With DFT-PBEsol, we obtain for GaAlPSb [Pmm2] (-1.2% uniaxial strain along [010]) a mean atomic volume of 24.1 Å^3/atom.
Calculations on cubic ZnTe (zinc telluride) [F-43m] with DFT-PBE yield a mean atomic volume of 29.9 Å^3/atom. Experimentally, it has a volume of 28.22 Å³/atom (diffraction).
With DFT-PBEsol, we obtain for zinc-blende ZnSe a mean atomic volume of 22.4 Å^3/atom. When it is measured, the volume is 22.55 Å³/atom (diffraction).
Calculations on cubic ZrPtGe [F-43m] with DFT (LDA) yield a mean atomic volume of 18.8 Å^3/atom. Experiment gives ZrPtGe (Pnma) a volume of 16.91 Å³/atom (295 K, diffraction).
With MACE-MPA-0 (machine-learned potential), we obtain for MgZnO2 [P3m1] a mean atomic volume of 12.3 Å^3/atom.
Calculations on InCuS2 [P3m1] with PET-OMAD-S (machine-learned potential) yield a mean atomic volume of 18.9 Å^3/atom. In the lab, InCuS2 (I-42d) shows a volume of 21.20 Å³/atom (diffraction).
Calculations on tetragonal YGaN2 [P-4m2] with optB88-vdW yield a mean atomic volume of 15.0 Å^3/atom.
Calculations on beta-silicon carbide (under uniaxial strain of +3% in the [111] direction) with vdW-DF-cx yield a mean atomic volume of 10.9 Å^3/atom. In experiments on unstrained SiC (F-43m), the volume is 10.35 Å³/atom (diffraction).